Computed values

MnPd2In (Fm-3m), +1% biaxial strain in the (001) plane
functional: HISS
theoretical band gap: 0.00 eV

BaCrPO6 (P312, #149)
functional: PBE0
theoretical band gap: 2.79 eV

VCu3 (P63/mmc, #194)
functional: mBEEF
theoretical band gap: 0.00 eV

AgMg5 (I4/mcm, #140), at the lattice parameters of AgCd5
functional: HSE
theoretical band gap: 0.00 eV

Cs2RbSbF6 (Fm-3m, #225)
functional: HSE
theoretical band gap: 5.16 eV

Ti3Ru2Fe (P4/mmm, #123), under 12 GPa pressure
functional: WC
theoretical band gap: 0.00 eV

AlSF (P21/m, #11)
functional: DD-RSH-CAM
theoretical band gap: 6.76 eV

Rb2SnClBr5 (I4mm, #107)
functional: HSE
theoretical band gap: 2.69 eV

TiNBr (R-3m, #166), +1.5% biaxial strain in (0001), no Poisson relaxation
functional: HSE12
theoretical band gap: 1.82 eV

Cs2UO2Cl4 (C2/m), +2.25% biaxial strain in the (001) plane
functional: DD-RSH-CAM
theoretical band gap: 7.13 eV

Cs2BaPb2Te4 (C2/m, #12)
functional: HSE
theoretical band gap: 1.37 eV

Hf5Al2N3 (R-3m, #166), [11-20] axis strained uniaxially by +1%
functional: HSE03
theoretical band gap: 0.00 eV

C28H18N2O2 (P21/c, #14), under 6 GPa pressure
functional: HSE06+D3(BJ)
theoretical band gap: 0.55 eV
measured: C28H18N2O2 (P21/c): optical gap = 1.7 eV (film, UV-vis absorption edge)

Hf3Zr2In3 (Immm)
functional: HSE
theoretical band gap: 0.00 eV

Cs2YbBrCl3 (C2/m, #12)
functional: HSE
remark: 4f levels left out
theoretical band gap: 6.05 eV

SrTlO6I (P312, #149)
functional: GGA-PBEsol
theoretical band gap: 1.62 eV

Kr (Im-3m, #229)
functional: HSE06+D3
theoretical band gap: 8.64 eV
measured: Kr (solid, Fm-3m): band gap = 11.62 eV (4.2 K, exciton absorption series limit)

Cu2InAlO4 (P2/m, #10)
functional: HSE
theoretical band gap: 2.52 eV

Pb2ZrTiO6 (P4/mmm, #123)
functional: HSE
theoretical band gap: 2.89 eV

CrRu2ZnN (P4/mmm, #123)
functional: AM05
theoretical band gap: 0.00 eV

C6H2Br2N2O (P212121, #19), under 3 GPa pressure
functional: HSE06+D3(BJ)
theoretical band gap: 2.54 eV

HfTa2S2Se4 (P3m1)
functional: TM
theoretical band gap: 0.00 eV

Mg2Mn2S3Se (C2/m)
functional: HSE
theoretical band gap: 2.62 eV

B3 BeTe, ε_biax = +1.6% in the (111) plane
functional: HSE
theoretical band gap: 2.60 eV
measured: unstrained BeTe (F-43m): band gap = 2.8 eV